First-principles data

DFT-LDA gives ordered MoGe0.75Si1.25 (P4/nmm) (compare: mixture) a LDA equilibrium volume of 13.62 Å3/atom and a LDA formation energy of -0.448 eV per atom.
DFT-LDA predicts that Ra3Sn2Te6 (R-3c) (compare: mixture) has a LDA equilibrium volume of 41.17 Å3/atom and a LDA formation energy of -0.937 eV per atom.
DFT-LDA predicts that ScCuSb (P3m1) (compare: mixture) has a LDA equilibrium volume of 18.16 Å3/atom and a LDA formation energy of -0.656 eV per atom.
DFT-LDA gives bixbyite Al2O3 (Ia-3) (compare: structure) a LDA equilibrium volume of 8.59 Å3/atom and a LDA formation energy of -3.383 eV per atom. In the lab, Al2O3 (R-3c) shows a volume of 8.47 Å³/atom (diffraction). In the lab, Al2O3 (α-corundum, R-3c) shows a formation enthalpy of -1675.3 kJ/mol (298 K).
DFT-LDA predicts that Os3Ir2ZnSi4 (R-3m) (compare: mixture) has a LDA equilibrium volume of 12.59 Å3/atom and a LDA formation energy of -0.406 eV per atom.
DFT-LDA predicts that La6AgSb5 (C2/m) (compare: mixture) has a LDA equilibrium volume of 32.28 Å3/atom and a LDA formation energy of -1.034 eV per atom.
DFT-LDA gives NiTe3 (P-3m1) (compare: mixture) a LDA equilibrium volume of 23.45 Å3/atom and a LDA formation energy of -0.139 eV per atom.
DFT-LDA gives α-ThSi2-type LaSi2 (I41/amd) (compare: mixture) a LDA equilibrium volume of 20.58 Å3/atom and a LDA formation energy of -0.717 eV per atom. Experimentally, LaSi2 (I41/amd) has a formation enthalpy of -44.4 kcal/mol (298 K).
DFT-LDA gives FeCoSb (F-43m) (compare: mixture) a LDA equilibrium volume of 15.05 Å3/atom, a LDA formation energy of 0.053 eV per atom and a largest magnetic moment on any atom from DFT-LDA of 2.65 μ_B.
DFT-LDA gives Pt3Sn2 (Cmcm) (compare: mixture) a LDA equilibrium volume of 18.21 Å3/atom and a LDA formation energy of -0.475 eV per atom.
DFT-LDA predicts that Co2HfGe (Fm-3m) (compare: mixture) has a LDA equilibrium volume of 12.76 Å3/atom, a LDA formation energy of -0.500 eV per atom and a largest magnetic moment on any atom from DFT-LDA of 0.71 μ_B.
DFT-LDA gives TbLuBr3 (C2/m) (compare: mixture) (remark: 4f levels left out) a LDA equilibrium volume of 26.57 Å3/atom and a LDA formation energy of -1.484 eV per atom.
DFT-LDA predicts that YNiGa2 (Cmcm) (compare: structure) has a LDA equilibrium volume of 16.15 Å3/atom and a LDA formation energy of -0.725 eV per atom. As measured, YNiGa2 (Cmcm) has a volume of 17.18 Å³/atom (diffraction).
DFT-LDA gives Ca5YGe3 (Imm2) (compare: mixture) a LDA equilibrium volume of 27.99 Å3/atom and a LDA formation energy of -0.645 eV per atom.
DFT-LDA predicts that TbFeSi (P4/nmm) (compare: mixture) (remark: 4f levels left out) has a LDA equilibrium volume of 16.69 Å3/atom and a LDA formation energy of -0.696 eV per atom.
DFT-LDA predicts that Cs2PtGe2 (P-1) (compare: mixture) has a LDA equilibrium volume of 30.00 Å3/atom and a LDA formation energy of -0.278 eV per atom.
DFT-LDA predicts that CsTa3Si6N12 (P-62m) (compare: mixture) has a LDA equilibrium volume of 12.63 Å3/atom, a LDA formation energy of -1.400 eV per atom and a largest magnetic moment on any atom from DFT-LDA of 0.00 μ_B.
DFT-LDA predicts that Mn3AlC (Pm-3m) (compare: mixture) has a LDA equilibrium volume of 10.27 Å3/atom, a LDA formation energy of -0.168 eV per atom and a largest magnetic moment on any atom from DFT-LDA of 1.01 μ_B.
DFT-LDA gives Ba3Nb8HO13 (Cmmm) (compare: mixture) a LDA equilibrium volume of 12.80 Å3/atom and a LDA formation energy of -2.730 eV per atom.
DFT-LDA predicts that CaYNi4 (F-43m) (compare: mixture) has a LDA equilibrium volume of 14.09 Å3/atom, a LDA formation energy of -0.357 eV per atom and a largest magnetic moment on any atom from DFT-LDA of 0.00 μ_B.